Within optB88-vdW, TiSe2 (space group P21/c) is found to have an atomic volume of 21 Å^3/atom. Measurements on TiSe2 (P-3m1) find a volume of 21.80 Å³/atom (diffraction). Re3S5Te (space group Cm, no. 8) was studied in HSE06+D3(BJ), where its atomic volume equals 17 Å^3/atom. Within HSE06, TiAuZnSi (space group Pmmm) is found to have an atomic volume of 15 Å^3/atom. CsRbAu2Se2 (space group Amm2) was studied in PBEsol, where its atomic volume equals 34 Å^3/atom. Within MACE-MPA-0+D3(BJ) (machine-learned potential), Cu2Se (space group Pn-3m) is found to have an atomic volume of 23 Å^3/atom. In experiments on Cu2Se (F-43m), the volume is 16.60 Å³/atom (diffraction). Within r²SCAN, zircon dysprosium vanadate is found to have an atomic volume of 13 Å^3/atom. In experiments on it, the volume is 13.42 Å³/atom (diffraction). BaPdO3 (space group P63mc) (-2.4% uniaxial strain along [11-20]) was studied in r²SCAN, where its atomic volume equals 15 Å^3/atom. AgInGeSe4 (space group I-4, no. 82) was studied in AM05, where its atomic volume equals 26 Å^3/atom.